In experiments on BiOI0.5Cl0.5 (alloy, P4/nmm), the band gap is 1.86 eV (optical absorption edge).
Q: What does r²SCAN+D4 give for ordered BiOI0.5Cl0.5 (P4mm, no. 99)?
A: The computed band gap is 1.88 eV.

Q: What does HSE give for LuAgS2 (I41md, no. 109)?
A: The computed band gap is 1.89 eV.

Q: What does DD-RSH-CAM with spin-orbit coupling give for ordered Sn0.5Ge0.5I2 (P21, no. 4)?
A: The computed band gap is 1.67 eV.

Task: estimate the HSE result for ThPI (Pmmn).
Answer: computed band gap 1.59 eV